ErCuSi (P63/mmc): calculated and measured properties

### Lattice constant c
| source | value | notes |
|---|---|---|
| DFT (PBEsol) | 7.375 Å | calculated |
| measured | 7.299 Å | diffraction |

### Lattice constant a
| source | value | notes |
|---|---|---|
| DFT (PBEsol) | 4.09 Å | calculated |
| measured | 4.129 Å | - |

### Volume
| source | value | notes |
|---|---|---|
| DFT (PBE) | 18.2 Å³/atom | calculated |
| r2SCAN meta-GGA | 17.94 Å³/atom | calculated |
| measured | 17.96 Å³/atom | diffraction |